GW (G₀W₀@PBE) run on BN (F-43m) finished: calculated band gap = 6.06 eV [observed: band gap = 6.4 eV (zincblende, 300 K)]
HSE06@PBE run on WS2 (tungsten disulfide), 2D form finished: calculated band gap = 2.49 eV
HSE06@PBE run on monoclinic SnSi5Ge6 (C2), -2% equibiaxial strain in (010) (remark: doubtful: the step to a band edge, which was taken from another method's bands, may not hold here) finished: calculated band gap = 0.74 eV
GW (G₀W₀@PBE) run on trigonal ordered GaP0.25As0.75 (P3m1), pressure: 1.5 GPa finished: calculated band gap = 1.29 eV [observed: GaP0.25As0.75 (alloy, F-43m): band gap = 1.72 eV (film, photoluminescence)]
r2SCAN meta-GGA run on La2Ag4MgCd (P4/mmm) finished: calculated band gap = 0.00 eV
PBEsol0 run on monoclinic ordered Hf0.5Zr0.5O2 (P21/m), +2.4% equibiaxial strain in (010) finished: calculated band gap = 6.55 eV
PBE+SOC run on orthorhombic NbTiGe2 (Cmmm) finished: calculated band gap = 0.00 eV
DFT (PBE) run on rhombohedral W2VN3 (R32), R32 ordered phase, 58% dissimilar pairs finished: calculated band gap = 0.00 eV
LDA (VWN) run on rhombohedral SbInSe2Te (R3m) (remark: doubtful: the gap is so narrow that the bands may be crossed or inverted) finished: calculated band gap = 0.09 eV
HSE06@PBE run on In2PBr, 2D form, +1.2% in-plane biaxial strain (remark: doubtful: the k-points may have missed a band edge, or a crossing of bands) finished: calculated band gap = 0.54 eV
PBE0@PBE run on trigonal ordered Ga0.125Al0.875N (P3m1), pressure: 1.5 GPa finished: calculated band gap = 5.42 eV
PBE0@PBE run on rhombohedral ZnK4AsP (R3m) finished: calculated band gap = 2.13 eV
DFT-LDA run on tetragonal Pb2MgO3 (P4mm) finished: calculated band gap = 1.80 eV
PBE+D3(BJ) run on monoclinic ordered Ti0.5Zr0.5Te2 (P2/m), pressure: 4 GPa finished: calculated band gap = 0.00 eV
RPBE run on orthorhombic Al4MoTi (Amm2) finished: calculated band gap = 0.00 eV
r2SCAN meta-GGA run on rhombohedral ordered PbTe0.5S0.5 (R-3m), -1.5% equibiaxial strain in (0001) finished: calculated band gap = 0.66 eV
GW (G₀W₀@PBE) run on Al2AsSb (R3m) finished: calculated band gap = 1.32 eV
DFT (PBE) run on BAl3N4 (P-43m) finished: calculated band gap = 3.36 eV
DFT (PBE) run on HfWO4 (P21), +3% biaxial strain in the (001) plane, other dimensions held finished: calculated band gap = 0.00 eV
PBE0@PBE run on rhombohedral KYF4 (potassium yttrium tetrafluoride) (R-3m), -3.6% uniaxial strain parallel to [11-20] finished: calculated band gap = 10.27 eV
DFT-LDA run on monoclinic ordered Ge0.9375Si0.0625 (Pm), -4.5% uniaxial strain parallel to [010] finished: calculated band gap = 0.00 eV
DFT-LDA run on Ge7Sn (P3m1), +2% biaxial strain in the (0001) plane finished: calculated band gap = 0.00 eV [observed: Ge7Sn (alloy, Fd-3m): band gap = 0.46 eV (film, 295 K, photoluminescence peak)]
SCAN run on In2GaAs3 (P3m1), P3m1 order with 33% unlike pairs finished: calculated band gap = 0.00 eV
MS2 run on B2 RuZr (Pm-3m), pressure: 5 GPa finished: calculated band gap = 0.00 eV